| Compound | Space group | System | Method | Remark | Result | measured |
|---|---|---|---|---|---|---|
| BAlAsSb | P3m1 | (11-20) surface, 3.8 Å film | DFT (LDA) | - | electron affinity (EA) 4.6 eV | - |
| Ga5As4Sb | R3m | - | DFT-PBE | without LO-TO splitting | maximum zone-center phonon frequency (no LO-TO splitting) 255 1/cm | - |
| SnO$_2$ (010) | Pbca, orthorhombic | 14.5 Å film | PBE+D3 | - | ionization potential 8.2 eV | SnO2 (P42/mnm): ionisation energy 8.6 eV |
| ordered InSe$_{0.5}$S$_{0.5}$ | Pm, monoclinic | isolated sheet, 2 layers | r2SCAN+D3(BJ) | - | mean distance to the closest neighbouring atom 2.555 Å; z$_{max}$ − z$_{min}$ of the atomic positions 13.75 Å; avg. interlayer spacing 8.338 Å | - |
| rutile MgF$_2$ | - | point defect $\mathrm{V_{Mg}}^{0}$, 24-atom cell | PBE+D3 | doubtful: the moment doesn't fit the electron count, so bands are partly filled on this k-mesh | total spin magnetic moment of the cell 1.04 μ_B; highest spin moment of any atom 0.169 μ_B | - |
| ordered W$_{0.25}$Mo$_{0.75}$Te$_{0.75}$S$_{0.5}$Se$_{0.75}$ | Pm, monoclinic | - | r2SCAN+rVV10 | - | electron band mass 0.69 m_e | - |
| wurtzite ZnTe | - | point defect $\mathrm{Mg_{Zn}}$, under +0.8% of biaxial strain in the (0001) plane, 1 in 18 | HSE03 | - | theoretical largest energy gap near the Fermi level 1.851 eV; theoretical energy gap between occupied and unoccupied states 1.851 eV | ZnTe (P63mc): band gap 2.3 eV (nanostructure, micro-photoluminescence of single nanowires at room temperature) |
| alpha-GaN (10-10) | - | 11.0 Å film | DFT-r2SCAN | - | ionization potential 5.9 eV | GaN (P63mc): ionisation energy 7.5 eV (p-type; sum of electron affinity and band gap) |